First-principles data

When ScAgCr2O8 [I-4m2] (at 7.5 GPa) is calculated with r2SCAN, the lattice constant a is 6.815 Å, the lattice constant c is 6.017 Å, the density is 4.573 g/cm³ and the mean distance to the nearest neighbour is 1.728 Å.
When Na2SrSnBr6 [R3] is calculated with PET-OMAD-S (machine-learned potential), the volume is 32.5 Å³/atom.
We ran HSE06 on Co2NiAl3 [C2/m] and found that its elastic Debye temperature is 588.4 K.
We ran r2SCAN on RbAgHfF6 [P312] (cell parameters taken from KAgHfF6) and found that its mean distance to the nearest neighbour is 2.129 Å and its mean distance from the Rb site to its 6 nearest neighbours is 2.724 Å.
When Pb3Ga2O6 [I4/mmm] is calculated with HSE06, the calculated band gap is 2.45 eV.
We ran PBEsol on Rh2PdGa [I4/mmm] (remark: without LO-TO splitting) and found that its top optical phonon is 236 cm-1.
When ZrCu2Al [P63/mmc] is calculated with MS0 (remark: doubtful: it includes the strain energy of another functional's geometry), the energy of formation is -0.45 eV/atom.
We ran PBEsol on KScO2 [P63/mmc] (remark: without LO-TO splitting) and found that its top optical phonon is 594 cm-1.
We ran PBEsol on Na2In2S3Se [C2] and found that its static permittivity is 8.2.
Experiment gives unstrained CdS (P63mc) a band gap of 2.58 eV (at 1.3 K). When greenockite (cadmium sulfide) (+2% axial strain in the [0001] direction) is calculated with LDA, the calculated band gap is 0.83 eV.
When Ga7NP3Bi3 [R3m] is calculated with LDA (remark: doubtful: it includes the strain energy of another functional's geometry), the energy of formation is -0.02 eV/atom.
We ran r2SCAN0 on La3YO8 [Cm] (remark: doubtful: it includes the strain energy of another functional's geometry) and found that its energy of mixing from LaO2 and YO2 in the Amm2 structure is -1.114 meV/atom.
When TiW2Sb [P42/mmc] is calculated with PBEsol, the phonon-limited resistivity at 300 K is 29.0 μΩ cm.
We ran PBEsol on Al2PAs [P21/m] and found that its calculated band gap is 0.35 eV.
We ran PBEsol on Rb2SO2F4 [I4/mmm] and found that its static permittivity is 6.0.
When tetragonal perovskite lead titanate (+2.25% [001]/[100] shear strain) is calculated with DD-RSH-CAM (remark: doubtful: differences from other cells or methods may come from unequal k-meshes, smearings or other settings), the calculated band gap is 3.85 eV.